Calculated properties

[DFT-LDA] ZnCd₂MgO₄ (#10), neutral Cd on the Mg site, vs. pure elements, 32 atoms/cell (remark: doubtful: it includes the strain energy of another functional's geometry): defect formation energy = 3.51 eV
[GGA-PBEsol] BiSO (#139), neutral Bi vacancy defect, supercell size: 30 atoms (remark: doubtful: the moment doesn't fit the electron count, so bands are partly filled on this k-mesh): calculated widest gap near the Fermi level = 0.513 eV, calculated gap between filled and empty levels = 0.000 eV
[r2SCAN meta-GGA] SnNiMn (#194): lattice constant a = 4.369 Å, lattice constant c = 5.541 Å, density = 8.424 g/cm³, mean distance to the nearest neighbour = 2.605 Å, shortest distance between two atoms = 2.522 Å
[HSE06 hybrid DFT] AlTa₂HfC₂ (#194), substitutional N on the C site, on 1 of 16 sublattice sites: substitution energy = -1.09 eV
[GGA-PBEsol] Mn3Re3Cd2Ge4 (Cmmm): density of states within about 0.4 eV of the Fermi level = 0.741 states/eV per atom, spin polarisation near the Fermi level = -3.87 %, shear modulus (Hill average) = 75.97 GPa, Young's modulus (Hill average) = 194.1 GPa, highest zone-centre vibration of the computed cell = 296.9 cm⁻¹, largest spin moment on one atom = 2.807 μB
[r2SCAN+rVV10] Pb₇Se₆Te (#166), neutral Se vacancy defect (site 2 of 3), vs. pure elements, 42 atoms/cell (remark: doubtful: it includes the strain energy of another functional's geometry): defect formation energy = 2.72 eV
[HSE06 hybrid DFT] MnTe (manganese monotelluride) (#216): shear modulus (Hill average) = 12.76 GPa, Young's modulus (Hill average) = 34.67 GPa, elastic constant C11 = 51.23 GPa, elastic constant C12 = 35.35 GPa, elastic constant C44 = 17.55 GPa, largest spin moment on one atom = 4.717 μB; vs measured: MnTe (F-43m): Young's modulus = 34 GPa (film, nanoindentation on the), C11 = 50 GPa (film, Brillouin light scattering), C12 = 31 GPa (film, Brillouin light scattering), C44 = 14.7 GPa (film, Brillouin light scattering); MnTe (P63/mmc): ordered moment = 4.35 μB (single crystal, for Mn, single-crystal neutron diffraction at 90 K)
[HSE06 hybrid DFT] Cu₂GeSeS₂ (#9): calculated band gap = 0.99 eV
[HSE06 hybrid DFT] PbZrO₄ (#109): volume = 13.3 Å³/atom
[GGA-PBEsol] Ni₃Fe₄ (#2), neutral Fe vacancy defect (site 1 of 5), iron-rich, 28 atoms/cell: defect formation energy = 1.81 eV
[AM05] La4PdAg3 (P4/mmm), Cd substituting for Pd, 1 in 4 (remark: doubtful: it includes the strain energy of another functional's geometry): substitution energy = 0.76 eV
[HSE06 hybrid DFT] (001) Cu₂Co surface (#10), 6.2 Å thick (remark: doubtful: the run may have ended in a false, metastable or unconverged electronic or spin state): density of states within about 0.2 eV of the Fermi level = 0.273 states/eV per atom, spin polarisation near the Fermi level = -13.89 %, largest spin moment on one atom = 2.281 μB